Calculated properties

Crystal	Symmetry	Theory	Bulk elastic modulus [GPa]	measured
tetragonal KSrBi2	P4/mmm, no. 123	r²SCAN	19	-
tetragonal Sr4Nb3O10	I4/mmm, no. 139	r²SCAN+rVV10	168	-
monoclinic HfO2	P21/c	r²SCAN+rVV10	193	bulk modulus = 195 GPa (X-ray diffraction under pressure)
monoclinic Cu2RhO5	C2/c, no. 15	r²SCAN	180	-
orthorhombic BaZn2As2	-	r²SCAN	59	-
tetragonal LaZn2PN4	I-42m, no. 121	r²SCAN	165	-
cubic Al8SbAs7	F-43m, no. 216	r²SCAN+rVV10	74	-
C6H9AsO6	R3c	r²SCAN	7	-
trigonal Li3LaAs2	P-3m1, no. 164	r²SCAN	54	-
rhombohedral NaLuTe2	R-3m, no. 166	r²SCAN+rVV10	36	-
monoclinic FePdSb6	C2/m, no. 12	r²SCAN+rVV10	92	-
trigonal Co2AlSi2	P-3m1, no. 164	r²SCAN	197	-
HoSbTe3	R-3m	r²SCAN+rVV10	29	-
La3MgN	Pm-3m	r²SCAN+rVV10	60	-
L12 FeNi3	Pm-3m	r²SCAN	211	-
monoclinic Ti2P5O16	P2/c, no. 13	r²SCAN	37	-
TlFe(BO3)2	R-3	r²SCAN+U	166	-
tetragonal NaBe7Sn8As16	I-4, no. 82	r²SCAN	62	-
monoclinic Ca2PtRhO6	C2/m, no. 12	r²SCAN	173	-
rhombohedral Sm3TmO6	R-3, no. 148	r²SCAN+rVV10	150	-
Sc2RhIn	P4/mmm	r²SCAN	94	-
trigonal TaMn3	P3m1, no. 156	PBEsol	261	-
HfZr2N4	I-42d	r²SCAN	202	-
orthorhombic Os2Pt	Cmcm, no. 63	r²SCAN	358	-